With CHGNet 0.3.0 (machine-learned potential), we obtain for rhombohedral AsGaInP in R3m (-3% equibiaxial strain in (0001)) a V/N of 24.2 Å³/atom.
With CAM-B3LYP, we obtain for orthorhombic As₂BIn₃P₂ in Amm2 a V/N of 23.1 Å³/atom.
With DFT-LDA, we obtain for MnSb2 in I4/mcm a V/N of 19.9 Å³/atom.
In the lab, NNb (Fm-3m) shows a volume of 10.50 Å³/atom (diffraction). With PET-MAD-S 1.6 (machine-learned potential), we obtain for cubic NNb in Fm3̄m a V/N of 10.8 Å³/atom.
Measurements on unstrained InPt3 (Pm-3m) find a volume of 15.86 Å³/atom (diffraction). With optB88-vdW, we obtain for Cu3Au-type InPt₃ (+2.25% uniaxial strain parallel to [111]) a V/N of 17.0 Å³/atom.
Calculations on orthorhombic CuSe₃SrY in Cmcm with r²SCAN+rVV10 yield a V/N of 24.1 Å³/atom.
With DFT-LDA, we obtain for hexagonal BCaCu in P6̄m2 a V/N of 15.1 Å³/atom.
Calculations on monoclinic Ga₆S₂Sb₃Se in C2/m with PET-OMAD-S (machine-learned potential) yield a V/N of 20.8 Å³/atom.
With r²SCAN, we obtain for RaSnF6 in R-3 (at 12 GPa) a V/N of 13.0 Å³/atom.
With PET-OMAD-S+D3(BJ) (machine-learned potential), we obtain for trigonal Ag₂InLaO₄ in P3̄m1 a V/N of 16.3 Å³/atom.
With BLYP, we obtain for tetragonal CdMg₂O₄Zn in P4mm (-1.5% equibiaxial strain in (001)) (remark: doubtful: it relaxed to a cell whose proportions differ from the given one's by over 8%) a V/N of 11.7 Å³/atom.
Calculations on orthorhombic Cs₂P₂Sn in Ibam with DFT-LDA yield a V/N of 34.6 Å³/atom.
Calculations on Cu2ZnSiO4 in I-4 with r²SCAN yield a V/N of 11.1 Å³/atom.
With GGA-PBEsol, we obtain for tetragonal ordered Ti₀.₅Hf₀.₅O₂ in I4₁/a a V/N of 10.4 Å³/atom.
With TM, we obtain for tetragonal Al₃Ga₂Ti in P4̄m2 a V/N of 16.2 Å³/atom.
With MS-PBEl, we obtain for tetragonal Fe₄HfSi₃ in P4/mmm (-3% equibiaxial strain in (001)) a V/N of 11.0 Å³/atom.